Simulation summary

stannite SnMnCu2Se4, +3.6% shear strain between [001] and [100]
functional: PBEsol
mean distance to the nearest neighbour: 2.422 Å
shortest distance from Sn to its first shell of neighbours: 2.600 Å
longest distance from Sn to its first shell of neighbours: 2.616 Å

monoclinic Hf2TiTaO8 (hafnium titanium tantalum oxide) (P2/m, monoclinic)
functional: SevenNet-l3i5 (machine-learned potential)
bulk modulus: 185 GPa

Mg2Cd (Cmcm)
functional: LDA
density of states within about 0.2 eV of the Fermi level: 0.286 states/eV per atom

β-InI3
functional: r2SCAN+D3(BJ)
volume: 44.0 Å³ per atom

YIn2N3 (P-3m1), on the lattice of YSc2N3
functional: PET-MAD-S 1.6 (machine-learned potential)
elastic constant C44: 104.3 GPa
Poisson's ratio (Hill average): 0.284
longitudinal speed of sound in a polycrystal: 7.000 km/s
transverse speed of sound in a polycrystal: 3.845 km/s
elastic Debye temperature: 551.5 K

tetragonal YLaB4C4 (P4/m, tetragonal)
functional: MACE-MPA-0 (machine-learned potential)
volume: 10.8 Å³ per atom

orthorhombic Sn2S3Se (Imm2, orthorhombic), +1.2% uniaxial strain along [100]
functional: PET-OMAD-S (machine-learned potential)
energy relative to the unstrained cell: 0.681 meV/atom
uniaxial stress, positive in tension: 0.787 GPa

TeI, sheet, +1.5% biaxial strain in its plane
functional: PBE+D3
ionization potential: 5.11 eV

theta-Al2O3, -2% biaxial strain in the (001) plane
functional: PBE
volume: 9.4 Å³ per atom
lab value: unstrained Al2O3 (C2/m): volume = 9.37 Å³/atom (diffraction)

hexagonal In6SbBi (P-6m2, hexagonal)
functional: PBE
density: 6.707 g/cm³
mean distance to the nearest neighbour: 3.176 Å
lattice constant a: 5.488 Å
lattice constant c: 9.679 Å
mean distance from the In site to its first shell of neighbours: 3.479 Å

CoNiGeSi (Pmc21), -2.25% biaxial strain in the (100) plane, other dimensions held
functional: PBE
mean distance to the nearest neighbour: 2.279 Å
shortest distance from Si to its first shell of neighbours: 2.265 Å
longest distance from Si to its first shell of neighbours: 2.690 Å

monoclinic ZnCd4SeS4 (Cm, monoclinic), +1.2% uniaxial strain along [010]
functional: HSE06@PBE
calculated band gap: 1.98 eV

hexagonal In2SeS (P-6m2, hexagonal), +2% biaxial strain in the (0001) plane
functional: SevenNet-l3i5+D3(BJ) (machine-learned potential)
energy relative to the unstrained cell: 6.192 meV/atom
mean in-plane stress, positive in tension: 1.712 GPa

hexagonal Zr4AlN3 (zirconium aluminum nitride) (P63/mmc, hexagonal), at 5 GPa
functional: PET-OMAD-S (machine-learned potential)
volume: 13.6 Å³ per atom

trigonal Cd2PbSSe2 (P-3m1, trigonal), +3.6% biaxial strain in the (0001) plane, other dimensions held
functional: WC
lowest optical phonon at the zone centre (negative if imaginary): -44.10 cm⁻¹

hexagonal In2PCl (P-6m2, hexagonal), at 4 GPa
functional: rev-vdW-DF2
change in volume: -16.19 %